DFT results

Crystal, Symmetry, Case, expt., Theory, Result
Bi2PbHfO6, R-3, at 3 GPa, -, PBEsol, cell length a 6.167 Å; cell length c 14.13 Å; theoretical density 9.629 g/cm³; mean nearest-neighbour (NN) spacing 2.166 Å; ⟨d⟩ from the Bi site to its 6 NNs 2.374 Å
ScInGa2O6, P3m1, under biaxial strain of +1% in the (0001) plane, -, PBEsol, cell length a 3.348 Å; cell length c 12.06 Å; theoretical density 5.604 g/cm³; mean nearest-neighbour (NN) spacing 2.021 Å; shortest Sc nearest-neighbour distance 1.933 Å; maximum distance from Sc to its first-shell neighbors 2.129 Å
alpha-PbF2, Pnma, +3.6% biaxial strain in the (001) plane, "PbF2 (cotunnite (alpha), Pnma): a = 6.447, b = 3.902, c = 7.651 Å (powder, 300 K, Pnma setting, x-ray diffraction, on the paper's own axes); unstrained PbF2 (orthorhombic, Pnma): density = 8240 kg/m³ (298 K)", PBEsol, cell length a 6.622 Å; cell length b 3.996 Å; cell length c 7.414 Å; theoretical density 8.302 g/cm³; mean nearest-neighbour (NN) spacing 2.412 Å; shortest F nearest-neighbour distance 2.380 Å
NiAs-type barium oxide, P6_3/mmc, "ε_[1-100] = -0.8%, uniaxial", "unstrained BaO (rock salt, Fm-3m): density = 5.992 g/cm³ (298 K, X-ray density)", PBEsol, cell length a 3.728 Å; cell length c 6.543 Å; theoretical density 6.427 g/cm³; mean nearest-neighbour (NN) spacing 2.698 Å; shortest Ba nearest-neighbour distance 2.698 Å; maximum distance from Ba to its first-shell neighbors 2.714 Å
InAlAsSb, P3m1, -, -, PBE, cell length a 4.351 Å; cell length c 7.239 Å; theoretical density 4.735 g/cm³; mean nearest-neighbour (NN) spacing 2.646 Å
Bi2Mn2O7, C2/m, -, -, PBE+U, cell length a 6.864 Å; cell length b 9.495 Å; cell length c 5.601 Å; conventional unit cell angle β 99.20 °
bcc chromium, -, -, "a = 2.884 Å (bcc, 298 K), density = 7.2 g/cm³ (bcc, 293 K)", PBEsol, cell length a 2.813 Å; theoretical density 7.762 g/cm³; mean nearest-neighbour (NN) spacing 2.436 Å
Al2SSe2, P3m1, at a pressure of 3 GPa, -, PBE+D3(BJ), cell length a 3.551 Å; theoretical density 4.250 g/cm³; mean nearest-neighbour (NN) spacing 2.429 Å; avg. 1NN shell distance (Al site) 2.472 Å
H2MnFeO4, Pmc21, at 2 GPa, -, r2SCAN, cell length a 3.034 Å; cell length b 4.505 Å; cell length c 9.718 Å; theoretical density 4.420 g/cm³; mean nearest-neighbour (NN) spacing 1.387 Å; shortest O nearest-neighbour distance 0.993 Å
Li4H4SeSO10, P1, "ε_[100] = +1%, uniaxial", -, PBEsol, cell length a 4.902 Å; cell length b 5.532 Å; cell length c 8.293 Å; theoretical density 2.337 g/cm³; mean nearest-neighbour (NN) spacing 1.470 Å; shortest Li nearest-neighbour distance 1.922 Å
InGaAl2O6, R3, -, -, PBE, cell length a 5.083 Å; cell length c 13.58 Å; theoretical density 5.485 g/cm³; mean nearest-neighbour (NN) spacing 1.939 Å; shortest In nearest-neighbour distance 2.097 Å; maximum distance from In to its first-shell neighbors 2.289 Å
Sr2RuNbO6, P4/mmm, under biaxial strain of -1.6% in the (110) plane, -, PBE, cell length a 4.027 Å; cell length c 7.846 Å; theoretical density 6.073 g/cm³; mean nearest-neighbour (NN) spacing 2.123 Å; shortest Nb nearest-neighbour distance 1.930 Å; maximum distance from Nb to its first-shell neighbors 2.014 Å
Ca3NAs, Pnma, +1% biaxial strain in the (010) plane, "Ca3NAs (Pnma): a = 6.72, b = 9.534, c = 6.725 Å (diffraction, on the paper's own axes)", PBEsol, cell length a 6.712 Å; cell length b 9.398 Å; cell length c 6.712 Å; theoretical density 3.281 g/cm³; mean nearest-neighbour (NN) spacing 2.517 Å; shortest Ca nearest-neighbour distance 2.366 Å
Cs2LiSbI6, Fm-3m, at a pressure of 6 GPa, -, PBEsol, cell length a 10.99 Å; theoretical density 5.784 g/cm³; mean nearest-neighbour (NN) spacing 2.912 Å; shortest Cs nearest-neighbour distance 3.887 Å; maximum distance from Cs to its first-shell neighbors 3.887 Å; volumetric strain -19.02 %
PtNiCu2, Pmm2, -, -, PBE, cell length a 2.661 Å; cell length b 3.653 Å; cell length c 5.239 Å; theoretical density 12.42 g/cm³; mean nearest-neighbour (NN) spacing 2.559 Å
Ag2Cu2Al3, I4mm, under biaxial strain of +1% in the (001) plane, -, r2SCAN, cell length a 3.208 Å; cell length c 19.92 Å; theoretical density 6.868 g/cm³; mean nearest-neighbour (NN) spacing 2.589 Å; shortest Cu nearest-neighbour distance 2.478 Å; maximum distance from Cu to its first-shell neighbors 2.767 Å